Computed values

PET-OMat-S (machine-learned potential) run on orthorhombic Fe₃CoPdAu (Amm2) finished: cell volume per atom = 13 Å3/atom
GGA-PBEsol run on trigonal ordered In₀.₅Al₀.₅N (P3m1) finished: cell volume per atom = 13 Å3/atom
GGA-PBE run on orthorhombic hafnium germanate (Cmmm), -1.5% biaxial strain in the (001) plane finished: cell volume per atom = 11 Å3/atom; vs measured: unstrained HfGeO4 (I41/a): volume = 10.34 Å³/atom (diffraction)
PBEsol+D3(BJ) run on 1T-SnSe2 (P-3m1), +1% biaxial strain in the (0001) plane finished: cell volume per atom = 24 Å3/atom; vs measured: unstrained SnSe2 (P-3m1): volume = 25.73 Å³/atom (diffraction)
GGA-PBE run on titanium(IV) oxide(B) finished: cell volume per atom = 12 Å3/atom; vs measured: TiO2 (P42/mnm): volume = 10.39 Å³/atom (300 K, diffraction)
r²SCAN run on cubic CaGa₂ (Fd3̄m) finished: cell volume per atom = 20 Å3/atom
MACE-MPA-0 (machine-learned potential) run on GeSi2N4 (Cc), -1% uniaxial strain along [001] finished: cell volume per atom = 10 Å3/atom
GGA-PBEsol run on rhombohedral CaHgBr₃ (R3c) finished: cell volume per atom = 32 Å3/atom
SCAN run on trigonal ordered Sn₀.₇₅Si₀.₂₅ (P3m1), -3% biaxial strain in the (0001) plane finished: cell volume per atom = 30 Å3/atom
SevenNet-l3i5 (machine-learned potential) run on monoclinic HfSnO₄ (P2₁/c), +1% uniaxial strain along [001] finished: cell volume per atom = 13 Å3/atom
GGA-PBE run on orthorhombic gold trisulfide (Fdd2) finished: cell volume per atom = 21 Å3/atom
vdW-DF-C09 run on trigonal Al₆P₅As (P3m1) finished: cell volume per atom = 21 Å3/atom
GGA-PBEsol run on orthorhombic ordered Al₀.₅Ga₀.₅P₀.₂₅Sb₀.₇₅ (Amm2), at 1 GPa finished: cell volume per atom = 26 Å3/atom
MACE-MPA-0+D3(BJ) (machine-learned potential) run on Sn2S3Se (P3m1) finished: cell volume per atom = 23 Å3/atom
SCAN run on cubic perovskite PbVO₃ (remark: doubtful) finished: cell volume per atom = 12 Å3/atom; vs measured: PbVO3 (P4mm): volume = 13.49 Å³/atom (293 K, diffraction)
PET-OMat-S+D3(BJ) (machine-learned potential) run on trigonal Mg₃H₄Se₅ (P3̄m1), at 2 GPa finished: cell volume per atom = 17 Å3/atom